MACE-MPA-0 (machine-learned potential) run on Zn3CdO4 (Pmmm) (remark: without LO-TO splitting) finished: ω_max(Γ) = 497 1/cm
r²SCAN run on CaMg3H4N4 (P2) (remark: without LO-TO splitting) finished: ω_max(Γ) = 3266 1/cm
HSE06+D3(BJ) run on SbI3Br2Cl6 (P-1), at 3 GPa (remark: without LO-TO splitting) finished: ω_max(Γ) = 390 1/cm
MACE-MPA-0 (machine-learned potential) run on SrAu2In5 (C2/m) (remark: without LO-TO splitting) finished: ω_max(Γ) = 144 1/cm
GGA-PBEsol run on tetragonal zircon BiVO4 (I41/amd) (remark: without LO-TO splitting) finished: ω_max(Γ) = 862 1/cm; vs experiment: highest zone-centre phonon = 858 cm⁻¹ (Raman)
HSE run on AgSeO3 (P21/m) (remark: without LO-TO splitting) finished: ω_max(Γ) = 867 1/cm
SevenNet-l3i5 (machine-learned potential) run on L10 NiFe (P4/mmm), +0.5% biaxial strain in the (110) plane (remark: without LO-TO splitting) finished: ω_max(Γ) = 232 1/cm
PET-OMat-S (machine-learned potential) run on TbRu2B2 (I4/mmm), -1.5% uniaxial strain along [110] (remark: without LO-TO splitting) finished: ω_max(Γ) = 577 1/cm
r²SCAN run on NbPtAl2 (P4/mmm), +1.5% uniaxial strain along [001] (remark: without LO-TO splitting) finished: ω_max(Γ) = 341 1/cm
HSE run on Ti6Al3CN2 (C2/m) (remark: without LO-TO splitting) finished: ω_max(Γ) = 705 1/cm
GGA-PBEsol run on Ba4BiSbO8 (Cmmm) (remark: without LO-TO splitting) finished: ω_max(Γ) = 674 1/cm
vdW-DF3-opt1 run on SrCa2SSe2 (Immm), -3.6% biaxial strain in the (001) plane (remark: without LO-TO splitting) finished: ω_max(Γ) = 279 1/cm
r²SCAN run on SrHgIn2Ge (I4mm), -2.4% biaxial strain in the (110) plane, other dimensions held (remark: without LO-TO splitting) finished: ω_max(Γ) = 206 1/cm
HSE run on Ag2Te2Se (C2/m), +3.6% shear strain between [100] and [010] (remark: without LO-TO splitting) finished: ω_max(Γ) = 200 1/cm
SevenNet-0+D3(BJ) (machine-learned potential) run on BaTiP2O8 (P-3m1) (remark: without LO-TO splitting) finished: ω_max(Γ) = 1139 1/cm
PET-OMat-S (machine-learned potential) run on Rb2PdOSe (Imm2), +3.6% shear strain between [010] and [001] (remark: without LO-TO splitting) finished: ω_max(Γ) = 388 1/cm
r²SCAN run on PbSnSSe (R-3m), -3% biaxial strain in the (0001) plane, other dimensions held (remark: without LO-TO splitting) finished: ω_max(Γ) = 242 1/cm
r²SCAN run on Na2In2SiGe3O12 (P1) (remark: without LO-TO splitting) finished: ω_max(Γ) = 998 1/cm
PET-OMat-S (machine-learned potential) run on L12 MnPt3, +1.6% biaxial strain in the (110) plane (remark: without LO-TO splitting) finished: ω_max(Γ) = 195 1/cm
GGA-PBEsol run on SrAgZn2Si2 (P-3m1) (remark: without LO-TO splitting) finished: ω_max(Γ) = 283 1/cm
r²SCAN run on Mo2P3 (P-6m2), +0.75% biaxial strain in the (0001) plane (remark: without LO-TO splitting) finished: ω_max(Γ) = 559 1/cm
GGA-PBEsol run on Al2Se2Te (I41md), at 2 GPa (remark: without LO-TO splitting) finished: ω_max(Γ) = 439 1/cm
MACE-MPA-0 (machine-learned potential) run on CuIn (P63/mmc), +1.5% uniaxial strain along [1-100] (remark: without LO-TO splitting) finished: ω_max(Γ) = 207 1/cm
GGA-PBEsol run on half-Heusler ScAuSn, at 1.5 GPa (remark: without LO-TO splitting) finished: ω_max(Γ) = 214 1/cm